YbRh3C (space group Pm-3m, no. 221)
functional: DFT-r2SCAN
magnetic moment: 0.0 Bohr magnetons per atom

La2TiIr4P3 (space group P-4m2, no. 115)
functional: DFT-r2SCAN
magnetic moment: 0.0 Bohr magnetons per atom

CrPaAsO6 (space group P-31c, no. 163)
functional: r²SCAN+U
magnetic moment: 0.2 Bohr magnetons per atom

U2Re3Si5 (space group P4/mnc, no. 128)
functional: DFT-r2SCAN
magnetic moment: 0.0 Bohr magnetons per atom

Fe2MnGe (space group F-43m)
functional: DFT-r2SCAN
magnetic moment: 2.1 Bohr magnetons per atom
experiment: Fe2MnGe (alloy, P63/mmc): saturation moment per atom 1.375 μB (saturation magnetization)

RbPuIrO6 (space group C2/m)
functional: DFT-r2SCAN
magnetic moment: 0.1 Bohr magnetons per atom

NaYbS2 (space group R-3m, no. 166)
functional: DFT-r2SCAN
magnetic moment: 0.0 Bohr magnetons per atom
experiment: saturation moment per atom 0.4 μB (in a saturating field, in the basal plane, high-field magnetization)

K4Cr2O7 (space group C2, no. 5)
functional: r²SCAN+U
magnetic moment: 0.2 Bohr magnetons per atom

Fr4OsO4 (space group I4/m)
functional: r²SCAN+rVV10
magnetic moment: 0.0 Bohr magnetons per atom

Nb2VRh5 (space group Pbam, no. 55)
functional: DFT-r2SCAN
magnetic moment: 0.0 Bohr magnetons per atom

Mn2InO5 (space group Cmcm)
functional: r²SCAN+U
magnetic moment: 0.0 Bohr magnetons per atom

BaBi15Ti12O48 (space group P1, no. 1)
functional: DFT-r2SCAN
magnetic moment: 0.0 Bohr magnetons per atom